First-principles data

formula, symmetry, method, remark, mean atomic volume [A^3/atom], experiment
C3 Ge1 Si4, "P-43m, cubic", SevenNet-l3i5 (machine-learned potential), -, 12.9, -
magnesium, "R-3m, rhombohedral", EAM (force field), -, 22.7, Mg (P63/mmc): volume 23.24 Å³/atom (diffraction)
Ag1 Hf2, "I4/mmm, tetragonal", PBEsol, -, 19.9, -
ordered Mg0.5Cd0.5Te, "R3m, rhombohedral", MACE-MPA-0 (machine-learned potential), -, 35.7, -
K1 Mg1 Sb1, "P63mc, hexagonal", PBEsol, -, 38.8, K1 Mg1 Sb1 (P4/nmm): volume 31.65 Å³/atom (diffraction)
Al2 Ga1 O6 Sc1, "R3, rhombohedral", SevenNet-l3i5 (machine-learned potential), -, 9.7, -
ordered KCl0.6Br0.4, "C2/m, monoclinic", r2SCAN, -, 33.0, -
Ni1 Ru1 Si4, "P4/mmm, tetragonal", PBEsol, -, 13.9, -
ordered W0.4Mo0.6, "C2/m, monoclinic", PBE, -, 15.9, -
palladium, "Fm-3m, cubic", PBEsol, -, 14.5, volume 14.71 Å³/atom (diffraction)
Ag4 Cs1 K3 O4, "Imm2, orthorhombic", MACE-MPA-0 (machine-learned potential), -, 24.8, -
ordered In0.4Ga0.6As, "R3m, rhombohedral", PET-OMAD-S (machine-learned potential), -, 24.9, -
Cd1 Mg1 O4 Zn2, "Amm2, orthorhombic", MACE-MPA-0+D3(BJ) (machine-learned potential), -, 13.7, -
Ge1 Sb4 Sn1 Te8, "Cm, monoclinic", PBE+D3(BJ), -, 31.0, -
face-centered cubic ruthenium, -, PBE, -, 13.8, Ru (P63/mmc): volume 13.55 Å³/atom (diffraction)
2H-lead iodide, "P-3m1, trigonal", CHGNet 0.3.0+D3(BJ) (machine-learned potential), doubtful: it relaxed to a cell whose proportions differ from the given one's by over 8%, 41.9, volume 41.79 Å³/atom (diffraction)
C1 Mo1 W1, "P21212, orthorhombic", PBEsol, -, 12.2, -
BaN2, C2/c, optB88-vdW, -, 18.5, "volume 18.39 Å³/atom (295 K, diffraction)"
MgO, F-43m, PBE, -, 12.2, "MgO (Fm-3m): volume 9.34 Å³/atom (300 K, diffraction)"
cubic zinc telluride, -, r2SCAN+D4, -, 28.2, volume 28.08 Å³/atom (diffraction)
Ag1 Li1 O6 Ta2, "R32, rhombohedral", PBEsol, -, 11.4, -
Ca2InN, Cmcm, r2SCAN, -, 22.0, volume 22.16 Å³/atom (diffraction)
orthorhombic NiGe, Pnma, LDA, -, 12.8, volume 13.40 Å³/atom (diffraction)
SnPbSi2, P3m1, WC, -, 28.7, -
As1 Cl1 Hf2 O2, "P21, monoclinic", MACE-MPA-0+D3(BJ) (machine-learned potential), -, 15.7, -
indium bismuthide, "P4/nmm, tetragonal", PBEsol, -, 29.3, volume 29.88 Å³/atom (diffraction)
Co1 Ga1 Hf1, "P-62m, hexagonal", PET-OMat-S (machine-learned potential), -, 15.3, -
Cu3Au-type TiZn3, -, revPBE, -, 15.3, volume 15.20 Å³/atom (diffraction)
ordered WS1.5Se0.5, "Cm, monoclinic", MACE-MPA-0+D3(BJ) (machine-learned potential), -, 18.3, -
Fe2 Pd1 Pt1, "Pmmm, orthorhombic", MACE-MPA-0 (machine-learned potential), -, 14.1, -
rock-salt lead telluride, "Fm-3m, cubic", PW91, -, 35.1, "volume 33.36 Å³/atom (120 K, diffraction)"
Ga2TeSe, P-3m1, PET-OMat-S+D3(BJ) (machine-learned potential), -, 27.3, -